[r2SCAN] Ag1 Ga2 Li1 Te4 in I-4, no. 82, +1.2% uniaxial strain along [110]: volume per atom = 30.5 Å³ per atom
[SCAN+rVV10] Ta1 V2 in I4/mmm, no. 139: volume per atom = 14.6 Å³ per atom [experimental value: Ta1 V2 (Fd-3m): volume 15.29 Å³/atom (diffraction)]